Calculated properties

Li6BaZn2 (P4/mmm) was studied in GGA-PBEsol, where its volume equals 22.0 Å^3/atom.
Li4Zn2Te3Se (Fmm2) was studied in HSE, where its volume equals 23.7 Å^3/atom.
BaMoCoAs2 (I-4m2) was studied in r²SCAN, where its volume equals 21.4 Å^3/atom.
Within r²SCAN, Ag4PbSI4 (P3m1) is found to have a volume of 34.0 Å^3/atom.
ordered Rb0.5Li0.5CdBi (P-3m1) was studied in GGA-PBEsol, where its volume equals 30.3 Å^3/atom.
Within r²SCAN, GaAsO4 (I-4) is found to have a volume of 16.2 Å^3/atom. Experiment gives GaAsO4 (P3121) a volume of 13.63 Å³/atom (293 K, diffraction).
Within r²SCAN, LuReB2 (Pnma) is found to have a volume of 12.1 Å^3/atom.
Tb2Cd3Si3O12 (Ia-3d) was studied in GGA-PBEsol, where its volume equals 12.2 Å^3/atom.
Within r²SCAN, BiMoSbO6 (Pca21) is found to have a volume of 14.0 Å^3/atom.
NbSeF3 (R3m) was studied in r2SCAN+D4, where its volume equals 23.4 Å^3/atom.
Cu3SbTe4 (I-42m) was studied in r²SCAN, where its volume equals 27.9 Å^3/atom.
CsCl-type PdIn was studied in GGA-PBEsol, where its volume equals 17.1 Å^3/atom.
Within r²SCAN, BiGaWO6 (P312) is found to have a volume of 12.7 Å^3/atom.
Ir2FeAl (P4/mmm) was studied in r²SCAN, where its volume equals 13.4 Å^3/atom.
Ge3TeI2Br2 (C2) was studied in r2SCAN+rVV10, where its volume equals 31.5 Å^3/atom.
LiCdGaF6 (P312) was studied in r²SCAN, where its volume equals 11.8 Å^3/atom.